Within MACE-MPA-0 (machine-learned potential), NbO₈TaY₂ [C2] (uniaxial strain ε = -0.75% along [001]) (remark: without LO-TO splitting) is found to have a highest-frequency Γ mode without LO–TO splitting of 777 cm-1.

Within rev-vdW-DF2, MoSeTe [P-6m2] ((0001) in-plane biaxial strain of +2%, no out-of-plane cell relaxation) (remark: without LO-TO splitting) is found to have a highest-frequency Γ mode without LO–TO splitting of 321 cm-1.

CuAlTe2 [I-42d] (-1.2% uniaxial strain along [110]) was studied in SevenNet-l3i5 (machine-learned potential) (remark: without LO-TO splitting), where its highest-frequency Γ mode without LO–TO splitting equals 312 cm-1.

Within DFT (PBEsol), BiBr₆Cs₂Li [Fm-3m] (uniaxial strain ε = +1% along [111]) (remark: without LO-TO splitting) is found to have a highest-frequency Γ mode without LO–TO splitting of 206 cm-1.

ordered Si₀.₅Ge₀.₂₅Sn₀.₂₅ [P3m1] ((0001) in-plane biaxial strain of +2%, no out-of-plane cell relaxation) was studied in SevenNet-0 (machine-learned potential) (remark: without LO-TO splitting), where its highest-frequency Γ mode without LO–TO splitting equals 329 cm-1.

Al₂Ga₂N₃Sb [Pm] was studied in DFT (PBEsol) (remark: without LO-TO splitting), where its highest-frequency Γ mode without LO–TO splitting equals 812 cm-1.

Within DFT (PBE), a sheet of FeTe (remark: without LO-TO splitting) is found to have a highest-frequency Γ mode without LO–TO splitting of 275 cm-1.

Within DFT (PBEsol), Tl3VSe4 [I-43m] (remark: without LO-TO splitting) is found to have a highest-frequency Γ mode without LO–TO splitting of 374 cm-1. In experiments on it, the highest zone-centre phonon is 365.9 cm⁻¹ (300 K, Raman).